Calculated properties

| formula | space group | functional | remark | highest Γ-point phonon frequency [cm-1] | measured |
|---|---|---|---|---|---|
| CsLiHf₂S₅ | C2/m | r2SCAN+rVV10 | without LO-TO splitting | 366 | - |
| AlPaTiO6 | P312 | DFT (r2SCAN) | without LO-TO splitting | 762 | - |
| PbLuCuS3 | Cmcm | r2SCAN+rVV10 | without LO-TO splitting | 310 | - |
| PbPo | Fm-3m | r2SCAN+rVV10 | without LO-TO splitting | 19 | - |
| NbSbO₄ | C2/c | DFT (r2SCAN) | without LO-TO splitting | 904 | - |
| NaTh₂N₃ | Immm | r2SCAN+rVV10 | without LO-TO splitting | 517 | - |
| LiSbO₃ | Pnna | DFT (r2SCAN) | without LO-TO splitting | 782 | - |
| (H3O)LiSeO4 | P1 | DFT (r2SCAN) | without LO-TO splitting | 2921 | - |
| cotunnite (PbCl₂) | Pnma | r2SCAN+rVV10 | without LO-TO splitting | 226 | - |
| Na₂AlBS₄ | C2 | r2SCAN+rVV10 | without LO-TO splitting | 626 | - |
| LiTlBeCl₆ | P1 | r2SCAN+rVV10 | without LO-TO splitting | 521 | - |
| Na3TaO4 | C2/m | DFT (r2SCAN) | without LO-TO splitting | 807 | - |
| SrLaGaO₄ | I4mm | DFT (r2SCAN) | without LO-TO splitting | 653 | SrLaGaO4 (alloy, I4/mmm): highest zone-centre phonon = 663.2 cm⁻¹ (300 K, infrared reflectance fit) |
| LiCa2CuP2 | Pnma | DFT (r2SCAN) | without LO-TO splitting | 496 | - |
| Ca₈Si₁₉O₄₀F₁₂ | P1 | DFT (r2SCAN) | without LO-TO splitting | 1233 | - |
| LiPaN2 | R-3m | DFT (r2SCAN) | without LO-TO splitting | 637 | - |
| ZnSb2 | Pna21 | r2SCAN+rVV10 | without LO-TO splitting | 216 | - |
| Rb₂Li₂ZrTe₄ | P4₂/mcm | DFT (r2SCAN) | without LO-TO splitting | 362 | - |
| FrLaO2 | Pna21 | hybrid DFT (HSE06) | without LO-TO splitting | 623 | - |
| KNbO₃ | R3̄ | hybrid DFT (HSE06) | without LO-TO splitting | 806 | KNbO3 (orthorhombic perovskite, Amm2): highest zone-centre phonon = 600 cm⁻¹ (ceramic, 300 K, Raman) |
| Li₂MgGeO₄ | Pmn2₁ | DFT (r2SCAN) | without LO-TO splitting | 764 | - |
| Cu₃VO₄ | I4̄2m | r2SCAN+rVV10 | without LO-TO splitting | 700 | - |
| NaMgBO₃ | C2/c | r2SCAN+rVV10 | without LO-TO splitting | 1271 | - |
| zircon-type YVO₄ | - | DFT (r2SCAN) | without LO-TO splitting | 914 | highest zone-centre phonon = 891 cm⁻¹ (powder, FT-Raman) |